When RbZn4As3 (P4/mmm) is measured, the band gap is 0.58 eV (polycrystal, Arrhenius fit of intrinsic resistivity above 595 K). RbZn4As3 (P4/mmm) was studied in DFT-HSE06, where its computed Eg^dir equals 0.715 eV.

LaAuO2 (R-3m) was studied in PET-OMAD-S (machine-learned potential) (remark: without LO-TO splitting), where its ω_max(Γ) equals 615 1/cm.

As measured, unstrained SrTiO3 (I4/mcm) has a volume of 11.84 Å³/atom (diffraction). Within rigid-ion Morse (force field), tetragonal strontium titanate (+1% axial strain in the [001] direction) (remark: doubtful) is found to have a cell volume per atom of 12.1 Å³ per atom.

GeV7C7Sn (P3m1) was studied in MACE-MPA-0 (machine-learned potential), where its cell volume per atom equals 12.4 Å³ per atom.

Within PBE0, GaB3N2P2 (Amm2) (at 4.5 gigapascals) is found to have a computed bandgap energy of 1.21 eV.

Within DFT-PBEsol, GaAlAs2 (P3m1) (-1.6% biaxial strain in the (0001) plane) is found to have a lattice constant a of 3.947 Å, a length of lattice vector c of 6.652 Å, a volumetric mass density of 4.563 g/cm3, an average distance from each atom to its closest neighbor of 2.435 Å, a shortest Ga–neighbor distance in the first coordination shell of 2.439 Å and a maximum first-shell bond length around gallium of 2.465 Å.

Experiment gives Ni3Pt (Pm-3m) a = 3.67 Å (cP4). Within DFT-PBE, L12 Ni3Pt (Pm-3m) is found to have a volumetric mass density of 12.63 g/cm3, an average distance from each atom to its closest neighbor of 2.584 Å, a lattice constant a of 3.654 Å and an average nearest-neighbor distance at the 12-coordinate Ni site of 2.584 Å.

Within MACE-MPA-0 (machine-learned potential), TaSbSe5 (I4mm) (remark: without LO-TO splitting) is found to have an ω_max(Γ) of 253 1/cm.